First-principles data

ZrMoCN (P3m1) by r²SCAN (remark: doubtful: it includes the strain energy of another functional's geometry) → ΔH_f -0.54 eV/atom
Pb7SnS4Se4 (Cmmm) by GGA-PBE (remark: doubtful: it includes the strain energy of another functional's geometry) → ΔH_f -0.53 eV/atom
Ca2ZrTiO6 (P4/mmm) by GGA-PBEsol (remark: doubtful: it includes the strain energy of another functional's geometry) → ΔH_f -3.20 eV/atom
ScBN2 (Amm2) by r²SCAN (remark: doubtful: it includes the strain energy of another functional's geometry) → ΔH_f -0.72 eV/atom
MgAl2HfO6 (Pmma), Pmma order with 33% unlike pairs by GGA-PBEsol (remark: doubtful: it includes the strain energy of another functional's geometry) → ΔH_f -3.11 eV/atom
NbMo (Cmmm) by DFT-LDA → ΔH_f -0.08 eV/atom
Cu4Cd4AsP3 (P-43m) by r²SCAN → ΔH_f 0.04 eV/atom
ordered Hf0.5Zr0.5Cl4 (P2) by PBE+D3(BJ) → ΔH_f -1.93 eV/atom
Ca3Zr3In2C2 (P-4m2) by GGA-PBEsol → ΔH_f -0.29 eV/atom
Zn3S2Se (P63mc) by WC → ΔH_f -0.73 eV/atom
orthorhombic nickel germanide (Pnma) by GGA-PBEsol → ΔH_f -0.37 eV/atom
LaHfNO2 (Pmma) by SevenNet-l3i5 (machine-learned potential) → ΔH_f -2.75 eV/atom
Pt4GeSi3 (Pm) by PET-OMat-S (machine-learned potential) → ΔH_f -0.61 eV/atom
indium gold selenide (InAu3Se2) (Pmmm) by PET-OMAD-S (machine-learned potential) (remark: doubtful: it relaxed to a cell whose proportions differ from the given one's by over 8%) → ΔH_f 0.33 eV/atom
cobalt platinum telluride (Co3PtTe4) (P2/m) by GGA-PBE → ΔH_f -0.06 eV/atom
LaBiAl2O6 (R32) by GGA-PBEsol (remark: doubtful: it includes the strain energy of another functional's geometry) → ΔH_f -2.86 eV/atom
RuNiCu2 (P4/mmm) by WC (remark: doubtful: it includes the strain energy of another functional's geometry) → ΔH_f 0.32 eV/atom
rock-salt InSe (Fm-3m) by SevenNet-l3i5 (machine-learned potential) → ΔH_f -0.43 eV/atom [lab value: InSe (R3m): formation enthalpy -0.6114 eV/atom (powder, 298 K, standard enthalpy from Barin's thermochemical tables)]
Pb3Zn3Sb2WO14 (P321) by r²SCAN (remark: doubtful: it includes the strain energy of another functional's geometry) → ΔH_f -1.60 eV/atom
ordered SnS0.5Se1.5 (P3m1) by r²SCAN (remark: doubtful: it includes the strain energy of another functional's geometry) → ΔH_f -0.43 eV/atom
anatase titanium dioxide by rSCAN → ΔH_f -3.39 eV/atom [lab value: formation enthalpy -938.7 kJ/mol (298 K, NIST-JANAF thermochemical tables)]
cubic lead titanate (Pm-3m), started as Pmmm by GGA-PBE → ΔH_f -2.25 eV/atom [lab value: PbTiO3 (P4mm): formation enthalpy -1191 kJ/mol (single crystal, 298 K, Knudsen effusion mass spectrometry with DSC heat capacities)]
MgZnO2 (C2/m) by MACE-MPA-0 (machine-learned potential) → ΔH_f -2.13 eV/atom
ordered W0.5Mo0.5N (P3m1) by MACE-MPA-0 (machine-learned potential) → ΔH_f -0.19 eV/atom